{"formula": "Cs₂Ag₂TiS₄", "sg": "C222, No. 21", "xc": "DFT (LDA)", "heat of formation [eV atom⁻¹]": -1.2}
{"formula": "W₂MoC₂Si", "sg": "Amm2, No. 38", "xc": "DFT-r2SCAN", "V/N [Å^3/atom]": 12}
{"formula": "AuF₃", "sg": "P6₃22, No. 182", "xc": "PBEsol+D3(BJ)", "lowest optical phonon frequency at Γ (imaginary shown as negative) [1/cm]": 77.31}
{"formula": "Ta₂HfW₅", "sg": "P-4m2, No. 115", "xc": "DFT-PBEsol", "C33 [GPa]": 377.7, "C44 [GPa]": 91.07, "VRH Poisson's ratio": 0.332, "v_L (polycrystal) [km/s]": 4.585, "transverse elastic wave velocity in the polycrystal [km/s]": 2.302, "Debye temperature (elastic) [K]": 301.8}
{"formula": "SrH₂", "sg": "Fm-3m, No. 225", "xc": "PET-OMAD-S (machine-learned potential)", "bulk modulus [GPa]": 36, "experiment": "SrH2 (P63/mmc): bulk modulus 42.4 GPa (extrapolated to zero pressure from above about 7 GPa, at room temperature, by x-ray diffraction under compression, on a powder)"}
{"formula": "Ta₂W₄Mo", "sg": "R-3m, No. 166", "case": "ε_[0001] = +1.6%, uniaxial", "xc": "r²SCAN+SOC", "density of electronic states g(E) within roughly 0.2 eV on either side of the Fermi level [states/eV per atom]": 0.338, "strain energy [meV/atom]": 3.141, "σ (uniaxial, tension positive) [GPa]": 3.845}
{"formula": "ScAlN₂", "sg": "P4/nmm, No. 129", "xc": "DFT-r2SCAN", "mass per unit volume [g/cm3]": 4.143, "⟨d_NN⟩ [Å]": 2.007, "cell parameter a [Å]": 3.081, "c [Å]": 8.440, "average distance from the Al site to its 6 nearest neighbors [Å]": 2.115}
{"formula": "NaNbS₂", "sg": "P6₃/mmc, No. 194", "xc": "DFT-PBEsol", "G_Hill [GPa]": 52.94, "aggregate Young's modulus Y (VRH) [GPa]": 131.0, "C11 [GPa]": 173.2, "C12 [GPa]": 52.03, "C13 [GPa]": 39.49}
{"formula": "HfCo2Cu", "sg": "P4/mmm", "xc": "optPBE-vdW", "v_L (polycrystal) [km/s]": 4.958, "transverse elastic wave velocity in the polycrystal [km/s]": 2.674, "Debye temperature (elastic) [K]": 376.3}
{"formula": "GaAl₃As₂Bi₂", "sg": "P3m1, No. 156", "case": "constrained to the GaAl₃As₂Sb₂ lattice", "xc": "DFT-PBEsol", "remark": "without LO-TO splitting", "maximum zone-center phonon frequency (no LO-TO splitting) [1/cm]": 363}
{"formula": "TiIrHgAl", "sg": "F-43m, No. 216", "xc": "rVV10", "V/N [Å^3/atom]": 17}
{"formula": "AlPSiSe", "sg": "P3m1, No. 156", "xc": "r²SCAN+D3(BJ)", "V/N [Å^3/atom]": 22}
{"formula": "PdNb₂S₄TeSe", "sg": "Cm, No. 8", "xc": "r²SCAN+D3(BJ)", "Se–neighbour distance averaged over the 3 closest atoms [Å]": 2.572, "Te–neighbour distance averaged over the 3 closest atoms [Å]": 2.752}
{"formula": "PdP₂O₆", "sg": "Pmna, No. 53", "case": "ε_[100] = +1.5%, uniaxial", "xc": "DFT-HSE06", "computed min. direct gap [eV]": 4.013, "strain energy [meV/atom]": 1.186, "σ (uniaxial, tension positive) [GPa]": 1.823}
{"formula": "BaTe", "sg": "P63/mmc", "case": "at 1.5 GPa", "xc": "r²SCAN+D4", "remark": "without LO-TO splitting", "maximum zone-center phonon frequency (no LO-TO splitting) [1/cm]": 128}
{"formula": "NbPt", "sg": "P4/mmm", "xc": "DFT-PBEsol", "ρ(300 K) [μΩ-cm]": 9}
{"formula": "MgRhZn", "sg": "I4mm", "xc": "DFT-r2SCAN", "heat of formation [eV atom⁻¹]": -0.4}
{"formula": "Pb₂Nb₂O₇", "sg": "Cmc2₁, No. 36", "xc": "SevenNet-0 (machine-learned potential)", "lowest optical phonon frequency at Γ (imaginary shown as negative) [1/cm]": 11.69}
{"formula": "Sr₄AsP₁₁", "sg": "P1, No. 1", "xc": "DFT-r2SCAN", "lowest optical phonon frequency at Γ (imaginary shown as negative) [1/cm]": 35.90}
{"formula": "CaLaZnTaO₆", "sg": "Cm, No. 8", "xc": "DFT-PBEsol", "mass per unit volume [g/cm3]": 7.029, "⟨d_NN⟩ [Å]": 2.055, "cell parameter a [Å]": 9.691, "lattice constant b [Å]": 5.562, "c [Å]": 5.581, "cell angle beta (conventional cell) [degrees]": 125.0}
{"formula": "tetragonal WO₃", "sg": "P4/ncc, No. 130", "case": "+2% biaxial (001) strain at constant perpendicular cell length", "xc": "HISS", "computed band gap [eV]": 2.3, "experiment": "unstrained WO3 (phase not stated): band gap 2.7 eV (indirect, approximate)"}
{"formula": "SrCaPb₂O₆", "sg": "Pmc2₁, No. 26", "xc": "r²SCAN+rVV10", "remark": "doubtful: it includes the strain energy of another functional's geometry", "heat of formation [eV atom⁻¹]": -2.0}
{"formula": "Al", "sg": "R-3m", "xc": "MACE-MPA-0 (machine-learned potential)", "largest normal-mode wavenumber at the simulation cell's Brillouin-zone center [1/cm]": 241.3}
{"formula": "L12 Pt3In", "sg": "Pm-3m", "xc": "DFT-r2SCAN", "lowest optical phonon frequency at Γ (imaginary shown as negative) [1/cm]": 99.00}
{"formula": "CaHf2Pt2", "sg": "I4/mmm", "xc": "r²SCAN+SOC", "computed band gap [eV]": 0.0}
{"formula": "LaZrCo₂Sn₂", "sg": "P-3m1, No. 164", "xc": "MACE-MPA-0 (machine-learned potential)", "bulk modulus [GPa]": 107}
{"formula": "La₄IrIn₃", "sg": "Pmm2, No. 25", "xc": "MACE-MPA-0 (machine-learned potential)", "remark": "doubtful: it relaxed to a cell whose proportions differ from the given one's by over 8%; without LO-TO splitting", "maximum zone-center phonon frequency (no LO-TO splitting) [1/cm]": 145}
{"formula": "TaRhCo4", "sg": "F-43m", "xc": "OFR2", "density of electronic states g(E) within roughly 0.2 eV on either side of the Fermi level [states/eV per atom]": 1.404, "spin polarization near E_F [%]": -67.44, "highest spin moment of any atom [Bohr magnetons]": 1.526}
{"formula": "NiAs-type TiS", "case": "(10-10) biaxial strain, ε = -1.6%", "xc": "r²SCAN+rVV10", "Fermi-surface average of v_F [10⁵ m/s]": 2.861, "strain energy [meV/atom]": 6.344, "avg. in-plane stress (+ = tension) [GPa]": -4.423}
{"formula": "Li₄Se₃S", "sg": "P3m1, No. 156", "xc": "DD-r²SCANH", "computed min. direct gap [eV]": 1.717}
{"formula": "Ge₄SF₆", "sg": "R3, No. 146", "case": "under 3 GPa pressure", "xc": "N12-SX", "computed min. direct gap [eV]": 4.096}
{"formula": "Al4NPAs2", "sg": "P-42m", "case": "+2% biaxial strain in the (001) plane", "xc": "MS2", "V/N [Å^3/atom]": 19}